Computed values

| Compound | Symmetry | System | Theory | Remark | Result | measured |
|---|---|---|---|---|---|---|
| CsCrS2 | Immm | no spin | PBEsol | - | volume per atom 27.2 Å³ per atom | - |
| IrCo8 | I4/mmm | at 16 GPa | PBEsol+DMFT | - | highest long-lived on-site d-electron moment in the paramagnetic (PM) phase 0.464 μ_B; max. instantaneous d moment 1.538 μ_B; QP mass enhancement 1.731 | - |
| Fe2 Mg1 O3 | Immm, #71 | - | N12 | - | DOS within ~0.4 eV of EF 0.532 states/eV per atom; spin polarization near EF -72.72 %; maximum local spin moment 3.506 μ_B | - |
| TiVPtS6 | Cm | -3% biaxial strain in the (010) plane | PBEsol+SOC | - | maximum local spin moment 0.942 μ_B; largest orbital moment magnitude on any atom 0.028 μ_B | - |
| Ag1 Fe1 Pt2 | P4/mmm, #123 | - | LDA | doubtful: it includes the strain energy of another functional's geometry | ΔEf -0.09 eV/atom | - |
| Hf1 Pt2 Se5 Te1 | P3m1, #156 | - | HSE06 | doubtful: the average over energy may be far from the value at the Fermi level itself, and can even change the other way | DOS within ~0.2 eV of EF 0.055 states/eV per atom | - |
| Co1 Ge1 Rh1 Sc1 | F4̄3m, #216 | at 15 GPa | LDA | - | volume per atom 12.6 Å³ per atom | - |
| AlB4N3P2 | Fmm2 | - | HSE06 | - | calculated band gap Eg 1.48 eV | - |
| Hf6CO2 | P-31m | - | LDA | - | volume per atom 14.8 Å³ per atom | - |
| Ca3 Mg1 Mo4 O16 | C2, #5 | +4.5% shear strain between [001] and [010] | rSCAN | - | calculated smallest valence-to-conduction band gap at the same k-point 3.262 eV | - |
| RbTe | P-62m | at 0.5 GPa | r2SCAN | - | calculated band gap Eg 0.73 eV | - |
| Mn1 Sb2 Sr1 | P4/nmm, #129 | +1.5% biaxial strain in the (001) plane, other dimensions held | r2SCAN | - | maximum local spin moment 4.298 μ_B; strain energy per atom 4.538 meV per atom; mean in-plane normal stress in the tension-positive convention 1.650 GPa | unstrained Mn1 Sb2 Sr1 (orthorhombic Pnma): ordered moment 4 μB (single crystal, for Mn, 80 K, single-crystal neutron diffraction) |